[DFT (r2SCAN)] GeSi2N4 in Fd-3m, at 7.5 GPa (remark: without LO-TO splitting): highest optical phonon frequency at Γ = 988 cm^-1
[MACE-MPA-0 (machine-learned potential)] YAg2GaS4 in I-4, #82, with the lattice vectors of ScAg2GaS4 (remark: without LO-TO splitting): highest optical phonon frequency at Γ = 332 cm^-1
[rVV10] ZrSn2SSe5 in P3m1 (remark: without LO-TO splitting): highest optical phonon frequency at Γ = 281 cm^-1
[PBEsol+D3] KMg4As3 in R-3m, #166 (remark: without LO-TO splitting): highest optical phonon frequency at Γ = 358 cm^-1
[PET-OMat-S (machine-learned potential)] Mg2PbSiAs4 in I-4, #82 (remark: without LO-TO splitting): highest optical phonon frequency at Γ = 363 cm^-1
[HSE06+D3] SiCl4 in I-42m (remark: without LO-TO splitting): highest optical phonon frequency at Γ = 599 cm^-1
[DFT-PBEsol] Ga3AlP4 in R3m, #160 (remark: without LO-TO splitting): highest optical phonon frequency at Γ = 446 cm^-1
[PET-OMat-S (machine-learned potential)] KLi2P in R3m, #160 (remark: without LO-TO splitting): highest optical phonon frequency at Γ = 457 cm^-1
[DFT-PBEsol] Ag2HgGeSe2Te2 in Fmm2 (remark: without LO-TO splitting): highest optical phonon frequency at Γ = 236 cm^-1
[DFT-PBEsol] W3RuN4 in P-3m1, #164 (remark: without LO-TO splitting): highest optical phonon frequency at Γ = 626 cm^-1
[hybrid DFT (HSE06)] VSb2 in I4/mcm, -2% biaxial strain in the (110) plane (remark: without LO-TO splitting): highest optical phonon frequency at Γ = 290 cm^-1
[N12] HfPdZn2 in P4/mmm (remark: without LO-TO splitting): highest optical phonon frequency at Γ = 184 cm^-1
[HSE12s] Pd2CuGa in P4/mmm (remark: without LO-TO splitting): highest optical phonon frequency at Γ = 220 cm^-1
[MACE-MPA-0 (machine-learned potential)] InGa2AlAs4 in Pmm2, #25 (remark: without LO-TO splitting): highest optical phonon frequency at Γ = 333 cm^-1
[DFT (LDA)] chalcopyrite cadmium germanium diarsenide in I-42d, #122, +3% uniaxial deformation along [110] (remark: without LO-TO splitting): highest optical phonon frequency at Γ = 264 cm^-1; vs experiment: unstrained CdGeAs2 (I-42d): highest zone-centre phonon = 273.7 cm⁻¹ (room-temperature micro-Raman)
[MACE-MPA-0 (machine-learned potential)] Ga3AlAs2Sb2 in R3m, +2% uniaxial strain along [1-100] (remark: without LO-TO splitting): highest optical phonon frequency at Γ = 332 cm^-1